Simulation summary

Crystal & Symmetry & System & measured & Method & Remark & Result \\
\hline
L1₂-ordered Pt₃Ag & - & - & - & LDA & - & density of states within about 0.2 eV of the Fermi level 0.849 states/eV per atom \\
VS₂ & - & two-dimensional (2D) nanosheet & - & LDA & - & work function 5.66 eV \\
Sr8V4O17 & Imm2 & - & - & PBE+U & - & largest spin moment on one atom 1.810 μB \\
MgGeO2 & C2/m & - & - & GLLB-SC & - & calculated band gap 3.97 eV \\
PbMg2SeTe2 & Cm & - & - & r2SCAN & - & lowest optical phonon at the zone centre (negative if imaginary) 13.94 cm⁻¹; mean electronic relative permittivity 6.308; long-wavelength refractive index (mean over directions) 2.512 \\
trigonal ordered MoSe₀.₂₅Te₁.₇₅ & P3m1, trigonal & uniaxial strain ∥ [11̄00]: -0.5% & - & PBEsol & - & calculated smallest direct gap 0.634 eV \\
GeBi₂Te₄ & - & two-dimensional (2D) nanosheet, +1% equibiaxial in-plane strain & - & PBE & doubtful & electron affinity 4.45 eV \\
rhombohedral H₂TaBiS₆ & R3, rhombohedral & - & - & PBE+D3(BJ) & - & density of states within about 0.2 eV of the Fermi level 0.592 states/eV per atom \\
tetragonal Pb₂AlNbO₆ & P4/mmm, tetragonal & - & - & PBEsol & - & formation energy -2.22 eV per atom \\
LaMnCo & Imma & +3% biaxial strain in the (001) plane & - & PET-OMat-S (machine-learned potential) & - & volume 17.8 Å³ per atom \\
akimotoite (MgSiO₃) & R3̄, rhombohedral & (0001) biaxial strain, ε = -2% & unstrained MgSiO3 (R-3): volume 8.75 Å³/atom (diffraction) & PBE & - & volume 8.8 Å³ per atom \\
hexagonal close-packed W & - & - & - & PBE & without LO-TO splitting & highest zone-center phonon frequency 211 cm⁻¹ \\